Formula & Symmetry & System & Method & Result & experimental value \\
\hline
tetragonal BSb (boron antimonide) & #136 & +2.4% shear deformation between [110] and [001] & PBEsol+D3(BJ) & harmonic mean of the directional hole effective masses 0.297 m₀; E(ε) − E(0) 2.419 meV/atom; τ 1.750 GPa & - \\
rhombohedral Li$_{2}$Lu$_{2}$Pd$_{2}$SnSi & #160 & with the lattice vectors of Li$_{2}$Lu$_{2}$Pd$_{2}$SiGe & r²SCAN & Debye temperature from elastic wave velocities 335.2 K & - \\
monoclinic ZrVSe$_{4}$ & #10 & - & PBEsol+SOC & density of electronic states g(E) within roughly 0.2 eV on either side of the Fermi level 0.574 states/eV per atom; max. atomic spin moment m$_{s}$ 1.217 μB; magnitude of the largest atomic orbital magnetic moment 0.027 μB & - \\
ZrSSe & P63mc & - & rev-vdW-DF2 & mean atomic volume 24.1 Å³ per atom & - \\
orthorhombic FrKMnF$_{5}$ & #47 & - & GGA-PBEsol & bulk modulus K 23 GPa & - \\
naphthalene (C$_{10}$H$_{8}$) & - & under an applied pressure of 1 GPa & HSE06+D3 & calculated smallest direct gap 4.001 eV; harmonic mean of the directional hole effective masses 2.107 m₀ & C10H8 (P21/c) at ambient pressure: optical gap = 3.9 eV (lowest singlet exciton) \\
orthorhombic VAu$_{2}$ & #63 & +3.6% biaxial strain parallel to (010) & MACE-MPA-0 (machine-learned potential) & mean atomic volume 17.6 Å³ per atom & unstrained VAu2 (Cmcm): volume = 15.93 Å³/atom (diffraction) \\
orthorhombic Ti$_{5}$Pb & #65 & - & GGA-PBEsol & mean atomic volume 17.6 Å³ per atom & - \\